Computed values

r2SCAN predicts that rhombohedral Ca3CuGa2P3S (R3m, No. 160) has a r2SCAN electronic dielectric constant of 9.17.

r2SCAN+rVV10 predicts that orthorhombic SrGeOSe2 (P212121, No. 19) has a cell volume per atom of 24 Å³/atom.

r2SCAN gives trigonal Co5Ir (P-3m1, No. 164) a magnetization M of 0.0 μB/atom.

HSE06 gives trigonal Al2Si7C7N2 (P3m1, No. 156) a calculated smallest direct band-gap energy Eg,dir of 2.47 eV.

r2SCAN+rVV10 gives the (10-14) surface plane of rhombohedral LuYCu2O4 (R-3m, No. 166) (against: GaAs) an IE (semilocal DFT) of 4.70 eV and an electron affinity at the semilocal level of 1.92 eV.

HSE06 predicts that monoclinic titanium dioxide (C2/m, No. 12) has a calculated smallest direct band-gap energy Eg,dir of 4.12 eV, a ρ of 3.75 g/cm3 and a formation energy with respect to competing phases of 31 meV atom⁻¹. When TiO2 (anatase, I41/amd) is measured, the smallest direct gap is 3.5 eV. When TiO2 (phase not stated) is measured, the density is 4.2 g/cm³ (300 K).

r2SCAN predicts that rhombohedral CaY3Ge3 (R3c, No. 161) has an average vacancy-set energy of 1.76 eV.

r2SCAN+U+rVV10 gives orthorhombic Cu2Si2O5 (Ccc2, No. 37) a cell volume per atom of 15 Å³/atom.

r2SCAN predicts that Mg2WMo5Se8 (P1) has a magnetization M of 0.0 μB/atom.

r2SCAN gives trigonal V4Zn2C3 (P-3m1, No. 164) a formation energy of -0.5 eV/atom.

r2SCAN predicts that ZrPt (P4/nmm) has a bulk modulus B0 of 140 GPa.

r2SCAN predicts that orthorhombic Rb2OsO5 (Pnma, No. 62) has a formation energy of -1.5 eV/atom.

r2SCAN predicts that Au2SiS3 (P-1) has a cell volume per atom of 27 Å³/atom.

r2SCAN+rVV10 gives monoclinic Cs4CdAs14 (C2, No. 5) a magnetization M of 0.0 μB/atom.

r2SCAN+U, at the ground state's structure predicts that orthorhombic Sr2BN2F (Pnma, No. 62) has a Ce(III) 5d level depth below EC (est.) of 0.38 eV.

r2SCAN predicts that triclinic Ni2In2O7 (P-1, No. 2) has a cell volume per atom of 13 Å³/atom.

r2SCAN predicts that the (0 0 1) surface plane of tetragonal InBrF2 (P42/mnm, No. 136) has an IE (semilocal DFT) of 8.02 eV and an electron affinity at the semilocal level of 5.78 eV.

r2SCAN+rVV10 gives Ni2V2O7 (P-3) (remark: the magnetic order is undecided) a magnetization M of 0.0 μB/atom.

a Pourbaix diagram (r2SCAN, with tabulated energies of ions and oxides) gives rhombohedral AlV2O4 (R-3m, No. 166) (pH: 7) a Gibbs free energy relative to the stable Pourbaix phases at 1.23 V and pH 7 of 0.74 eV/atom, a mole fraction of constituent elements other than O and H leached or evolved as gas at 1.23 V, pH 7 of 50 % and a volume ratio of oxygen-containing solid products to the parent phase at pH 7 and 1.23 V of 1.0.

r2SCAN gives monoclinic Ca6Bi2S9 (C2/c, No. 15) a formation energy of -1.8 eV/atom.

r2SCAN+rVV10 gives the (010) surface of LiMgMnIn13GaAs16 (P1) a surface energy γ of 0.7 J/m².

r2SCAN predicts that monoclinic Ag16Cd7Mn2Sn7Te24S6I2 (Cm, No. 8) has a formation energy of -0.3 eV/atom.

r2SCAN gives W2AlC (P-6m2) a ρ of 12.90 g/cm3, an energy of cohesion of 6.77 eV/atom and a DOS at EF of 0.636 per eV per atom.

the study of a defect (r2SCAN, against HSE06's band edges) predicts that interstitial H in Rb3VO4 (Pnma) has a defect formation energy E_f (EF at midgap, most favorable chemical potentials) of 0.77 eV.

r2SCAN predicts that triclinic Li3Pr8CuTa4O24 (P-1, No. 2) has a formation energy of -3.3 eV/atom.

r2SCAN gives triclinic KNa7Ba4Mg4(PO4)8 (P1, No. 1) a shear modulus G of 51 GPa and a modulus of elasticity in tension of 128 GPa.

r2SCAN predicts that ScTiN2 (Fd-3m) has a cell volume per atom of 10 Å³/atom.

PBEsol gives tetragonal Zr3Ru2Pb2 (I4/mmm, No. 139) a ρ of 10.10 g/cm3, a formation energy with respect to competing phases of 126 meV atom⁻¹ and a DOS at EF of 1.06 per eV per atom.

r2SCAN+rVV10 predicts that the (1 1 1) surface plane of cubic KNa2Sb (Fm-3m, No. 225) (remark: may be polar) has a surface energy γ of 0.6 J/m².

r2SCAN+rVV10 gives tetragonal Sr4GeTe2 (I-42d, No. 122) a bulk modulus B0 of 34 GPa.

HSE06 predicts that hexagonal rubidium auride (P63/mmc, No. 194) has a magnetization M of 0.0 μB/atom.

r2SCAN+rVV10 predicts that orthorhombic ordered Mg0.5Hg0.5Se (Pmn21, No. 31) has a shallow-donor binding energy in the hydrogenic effective-mass approximation of 11.6 meV, an effective Bohr radius of a hydrogenic donor of 49.5 Å and an ε_static (point-charge screening) of 12.6.